Ge2 O6 Sn1 (C2/c, monoclinic), -0.5% (001) biaxial strain by DFT (PBEsol) → theoretical band gap 2.28 eV
O4 Si1 Zr1 (F4̄3m, cubic) by DFT (PBE) → theoretical band gap 4.85 eV [measured: O4 Si1 Zr1 (I41/amd): band gap = 7.1 eV (estimate from synchrotron-excited luminescence spectra)]
Ta2NbWMo2 (Cmm2), -1% biaxial strain in the (100) plane by DFT (r2SCAN) → unit-cell parameter a 3.251 angstrom, b lattice parameter 4.576 angstrom, c-axis lattice parameter 13.34 angstrom, volumetric mass density 13.90 g cm⁻³, average nearest-neighbour interatomic distance 2.749 angstrom, smallest first-neighbour distance of niobium 2.756 angstrom
Ag2 Cl1 (P3̄m1, trigonal) by PBE+SOC → theoretical band gap 0.00 eV
Cd6 S5 Se1 (P3m1, trigonal) by PBE+D3(BJ) → conduction-band effective mass 0.11 m₀
NiPt (P-6m2), +2.4% uniaxial strain along [0001] by PET-OMat-S (machine-learned potential) → energy relative to the unstrained structure 5.693 meV atom⁻¹, tension-positive uniaxial stress 5.567 GPa
Cd3 Pt3 Sn2 (Pmm2, orthorhombic) by DFT (PBE) → unit-cell parameter a 3.433 angstrom, b lattice parameter 8.223 angstrom, c-axis lattice parameter 6.071 angstrom, volumetric mass density 11.24 g cm⁻³, average nearest-neighbour interatomic distance 2.730 angstrom, smallest first-neighbour distance of platinum 2.646 angstrom
zinc-blende CuCl by revTPSS → direction-averaged hole mass m_h (harmonic mean) 0.825 m₀ [measured: hole mass = 2 m_e (from emission band temperature shift, exciton-electron collision emission)]